Computed values

Within LDA, AgAl2Co2Ni in #115 (with the lattice vectors of NiCo2CuAl2) is found to have a DOS within ~0.4 eV of E_F of 1.163 states/eV per atom, a spin polarization near E_F of -60.34 % and a highest spin moment of any atom of 1.536 Bohr magnetons. Ca3SbN in Pm-3m (-1% uniaxial strain along [110]) was studied in PW91, where its E(ε) − E(0) equals 0.916 meV/atom and its σ_uniaxial (tensile > 0) equals -1.200 GPa. Au2GeS4Zn in #121 was studied in PBEsol, where its volumetric mass density equals 6.610 g/cm^3, its mean nearest-neighbour (NN) spacing equals 2.327 angstrom, its cell parameter a equals 5.368 angstrom, its unit cell dimension c equals 11.51 angstrom and its average nearest-neighbor distance at the 4-coordinate Ge site equals 2.270 angstrom. Within PBEsol, chalcopyrite In0.5Ga0.5P (under biaxial strain of +3% in the (001) plane) is found to have a cell parameter a of 5.837 angstrom, a unit cell dimension c of 10.89 angstrom, a volumetric mass density of 4.414 g/cm^3, a mean nearest-neighbour (NN) spacing of 2.430 angstrom, a minimum first-shell coordination distance d_min of Ga of 2.384 angstrom and a longest Ga–neighbour distance in the first coordination sphere of 2.384 angstrom. CaCdF4 in P4/mmm (-0.8% biaxial strain in the (100) plane) was studied in LDA (remark: doubtful), where its lowest q = 0 optical phonon frequency ν_opt (minus sign if imaginary) equals 148.3 cm-1. HfSnTe6Zr in #156 was studied in r2SCAN+D3(BJ), where its DOS within ~0.2 eV of E_F equals 0.213 states/eV per atom. O4TaW in #65 (pressurized to 5 GPa) was studied in LAK, where its DOS within ~0.2 eV of E_F equals 0.469 states/eV per atom. Within PET-OMat-S (machine-learned potential), half-Heusler yttrium platinum bismuthide is found to have an atomic volume of 25.6 Å³/atom. ordered PbZr0.5Ti0.5O3 in #99 (under biaxial strain of -2% in the (100) plane) was studied in rev-vdW-DF2 (remark: doubtful), where its conduction-band effective mass equals 0.43 m_0. Within rVV10, a sheet of HfZrSe4 (+3% uniaxial strain along a shortest lattice vector) is found to have a conduction-band effective mass of 0.30 m_0. Within PBE, Ti2PdNiSi2 in P21/m is found to have an atomic volume of 14.1 Å³/atom. Within PBE+D3(BJ), vanadium disulfide in #164 is found to have a mean carrier speed at the Fermi energy of 3.403 10⁵ m/s, an unscreened plasma energy averaged over polarisation directions of 3.940 eV, a free-carrier plasma energy in the ab plane of 4.420 eV, a ⟨ρλ⟩ (orientational average) of 12.14 10⁻¹⁶ Ω m² and a basal-plane ρλ of 9.890 10⁻¹⁶ Ω m². TiNbO4 in Imm2 was studied in PBEsol (remark: doubtful), where its E_form equals -2.82 eV/atom. Within PBEsol, MgO in Fm-3m (+1% biaxial strain in the (001) plane) is found to have a conduction-band effective mass of 0.34 m_0. tetragonal LaC2 in I4/mmm (at 6 GPa) was studied in r2SCAN+D4, where its atomic volume equals 16.0 Å³/atom. Measurements on LaC2 (I4/mmm) at ambient pressure find a volume of 16.95 Å³/atom (diffraction). ordered InP0.5As0.25Sb0.25 in #8 was studied in PBEsol, where its lowest q = 0 optical phonon frequency ν_opt (minus sign if imaginary) equals 36.46 cm-1. Ge2PbSi in #115 was studied in PBEsol, where its DOS within ~0.4 eV of E_F equals 0.147 states/eV per atom. Bi2VPO8 in I-4 was studied in PBEsol, where its E_form equals -2.02 eV/atom. Within LAK, a sheet of SnBiSbTe4 (+3% uniaxial strain in its plane, at right angles to a shortest lattice vector) is found to have a calculated minimum direct energy gap of 0.835 eV. ferric oxide in #167 (under biaxial strain of -3% in the (0001) plane) was studied in PBEsol, where its atomic volume equals 8.3 Å³/atom. Experimentally, unstrained Fe2O3 (C2/c) has a volume of 10.07 Å³/atom (293 K, diffraction). Within r2SCAN, a freestanding sheet of ReS4W (uniaxially strained in-plane by +2%, normal to a shortest lattice vector, remaining dimensions unchanged) is found to have a DOS within ~0.2 eV of E_F of 0.431 states/eV per atom. Co2Ni3Si10 in #71 was studied in MACE-MPA-0 (machine-learned potential), where its lowest q = 0 optical phonon frequency ν_opt (minus sign if imaginary) equals 82.72 cm-1. Within RPBE, tausonite (strontium titanate) (under biaxial strain of -3% in the (111) plane) is found to have a calculated minimum direct energy gap of 2.146 eV. In experiments on unstrained SrTiO3 (perovskite, Pm-3m), the smallest direct gap is 3.75 eV (ellipsometry). ordered Ga0.125Al0.875P in #6 was studied in r2SCAN (remark: without LO-TO splitting), where its highest optical phonon frequency at Γ equals 439 cm-1. ordered YIn0.5Ga2.5 in #139 (with the lattice vectors of Y2Al5In) was studied in PBE, where its mean nearest-neighbour (NN) spacing equals 3.055 angstrom and its average nearest-neighbor distance at the 12-coordinate Ga site equals 3.061 angstrom. ordered Hf0.5Zr0.5NbSi2 in #47 was studied in optB86b-vdW, where its DOS within ~0.2 eV of E_F equals 0.498 states/eV per atom. CN2NbZr2 in #107 was studied in MACE-MPA-0 (machine-learned potential), where its bulk modulus B equals 264 GPa. VO2 in I4/m was studied in PBE+D2, where its magnetic moment equals 0.33 μB/atom. spinel cadmium chromium sulfide in #227 ((001)-layered antiferromagnetic order) was studied in LAK, where its magnetic moment equals 0.00 μB/atom. Experimentally, CdCr2S4 (spinel, Fd-3m) has a saturation moment per atom of 0.843 μB. Within PBEsol, ordered CuS0.5Se0.25Te0.25 in #160 is found to have a DOS within ~0.2 eV of E_F of 0.717 states/eV per atom. lithium tetrafluoroaluminate in #166 was studied in SevenNet-0 (machine-learned potential), where its E_form equals -3.06 eV/atom. AlIn2N3 in #36 (-2.4% (100) biaxial strain, out-of-plane dimension fixed) was studied in PBE, where its mean nearest-neighbour (NN) spacing equals 1.969 angstrom, its minimum first-shell coordination distance d_min of In equals 2.150 angstrom and its longest In–neighbour distance in the first coordination sphere equals 2.163 angstrom.